{"compound": "InGaN2", "space_group": "#31", "method": "GW (G0W0 from PBE)", "calculated band gap [eV]": 1.17, "experimental value": "In0.5Ga0.5N (alloy, wurtzite, P63mc): band gap = 1.75 eV (film, 295 K, optical absorption)"}
{"compound": "Cd3Ga2O6", "space_group": "#8", "system": "neutral interstitial Cu atom, 33-atom cell, from the pure elements", "method": "PBEsol", "formation energy [eV]": 0.15}
{"compound": "wurtzite MgSe", "space_group": "P63mc", "system": "(11-20) surface, 8.4 Å film", "method": "PW91", "electron affinity [eV]": 3.25}
{"compound": "Cu2InAl3", "space_group": "Fmm2", "system": "(110) surface, 6.5 Å film", "method": "PBEsol+D3(BJ)", "remark": "doubtful: it includes the strain energy of another functional's geometry", "surface energy [J/m²]": 1.59}
{"compound": "ScInN2", "space_group": "#12", "system": "(010) face, 4.9 Å film", "method": "vdW-DF2", "calculated band gap [eV]": 0.00}
{"compound": "TiTaSi2", "space_group": "#187", "method": "PET-OMAD-S (machine-learned potential)", "formation energy [eV per atom]": -0.47}
{"compound": "Cs4LiFeBr8", "space_group": "P4/mmm", "system": "neutral Cs vacancy, 28-atom cell, from the pure elements", "method": "WC", "remark": "doubtful: it includes the strain energy of another functional's geometry", "formation energy [eV]": 4.79}
{"compound": "HfTi3", "space_group": "Imm2", "system": "(100) surface, 9.0 Å film", "method": "RPBE", "work function [eV]": 3.12}
{"compound": "YScN2", "space_group": "C2/m", "system": "(010) surface, 5.0 Å film", "method": "PBEsol", "ionization energy [eV]": 3.13}
{"compound": "In4AlP5", "space_group": "#8", "system": "neutral vacant P site (site 2 of 5), 30-atom cell", "method": "r2SCAN", "remark": "doubtful: the moment doesn't fit the electron count, so bands are partly filled on this k-mesh", "calculated widest gap near the Fermi level [eV]": 0.279, "calculated gap between filled and empty levels [eV]": 0.000, "experimental value": "Al0.2In0.8P (P63mc): band gap = 1.8 eV (nanostructure, 300 K, broad cathodoluminescence peak assigned to the shell)"}
{"compound": "ScInAl2O6", "space_group": "#8", "method": "r2SCAN", "remark": "doubtful: it includes the strain energy of another functional's geometry", "energy of mixing from InAlO3 and ScAlO3 in the Cm structure [meV/atom]": 28.25}
{"compound": "AlTaO4", "space_group": "Cmmm", "system": "W substituting for Ta, 1 in 4", "method": "vdW-DF-cx", "net spin moment of the cell [μB]": 0.997, "largest spin moment on one atom [μB]": 0.499}
{"compound": "Zr2SSe3", "space_group": "#8", "system": "isolated sheet, 3 layers", "method": "PBE0@PBE", "electron affinity [eV]": 4.50}
{"compound": "BAl2P2As", "space_group": "#44", "system": "(100) face, 7.3 Å film", "method": "PBEsol", "ionization energy [eV]": 5.59}
{"compound": "NiAs-type MgTe", "space_group": "#194", "system": "neutral interstitial O atom, 48-atom cell, Mg-rich", "method": "PBEsol", "formation energy [eV]": -1.71}
{"compound": "PbSnSe2Te", "space_group": "R3m", "system": "sheet, 1 layer", "method": "LDA", "remark": "doubtful", "work function [eV]": 4.99}